LaCu2 (P6/mmm): calculated and measured properties

### Lattice constant c
| source | value | notes |
|---|---|---|
| DFT (PBE) | 3.846 Å | calculated |
| r²SCAN+D4 | 3.836 Å | calculated |
| r²SCAN+D3 | 3.806 Å | calculated |
| vdW-DF3-opt2 | 3.804 Å | calculated |
| DFT (PBEsol) | 3.749 Å | calculated |
| BEEF-vdW | 3.84 Å | calculated |
| DFT (r2SCAN) | 3.868 Å | calculated |
| DFT-LDA | 3.732 Å | calculated |
| LAK | 3.941 Å | calculated |
| rVV10 | 3.869 Å | calculated |
| vdW-DF2 | 3.976 Å | calculated |
| hybrid DFT (HSE06) | 3.854 Å | calculated |
| PBE0 | 3.854 Å | calculated |
| B3LYP | 3.936 Å | calculated |
| experiment | 3.807 Å | AlB2 type, X-ray powder diffraction |
| experiment | 3.82 Å | 300 K, powder X-ray diffraction |
| experiment | 3.819 Å | diffraction |

### Volume
| source | value | notes |
|---|---|---|
| vdW-DF3-opt2 | 20.38 Å³/atom | calculated |
| PBE0 | 21.18 Å³/atom | calculated |
| PET-OMat (a learned potential that was trained on PBE), at its own relaxed structure and not DFT's | 20.71 Å³/atom | calculated |
| DFT (PBEsol) | 19.8 Å³/atom | calculated |
| revPBE | 21.55 Å³/atom | calculated |
| DFT (PBE) | 20.98 Å³/atom | calculated |
| optB88-vdW | 20.77 Å³/atom | calculated |
| hybrid DFT (HSE06) | 21.21 Å³/atom | calculated |
| LAK | 22.08 Å³/atom | calculated |
| DFT-LDA | 19.18 Å³/atom | calculated |
| optB86b-vdW | 20.36 Å³/atom | calculated |
| r²SCAN+SOC | 20.6 Å³/atom | calculated |
| vdW-DF-cx | 19.99 Å³/atom | calculated |
| HSE06+D3 | 19.51 Å³/atom | calculated |
| experiment | 20.81 Å³/atom | diffraction |
| experiment | 20.76 Å³/atom | diffraction |

### Lattice constant a
| source | value | notes |
|---|---|---|
| DFT (PBE) | 4.343 Å | calculated |
| revPBE+D3 | 4.299 Å | calculated |
| BLYP | 4.401 Å | calculated |
| rVV10 | 4.369 Å | calculated |
| PBE0 | 4.364 Å | calculated |
| DFT (r2SCAN) | 4.301 Å | calculated |
| DFT-LDA | 4.212 Å | calculated |
| hybrid DFT (HSE06) | 4.367 Å | calculated |
| BEEF-vdW | 4.404 Å | calculated |
| rev-vdW-DF2 | 4.315 Å | calculated |
| AM05 | 4.278 Å | calculated |
| r²SCAN0 | 4.344 Å | calculated |
| DFT (PBEsol) | 4.273 Å | calculated |
| r²SCAN+D3 | 4.279 Å | calculated |
| experiment | 4.346 Å | diffraction |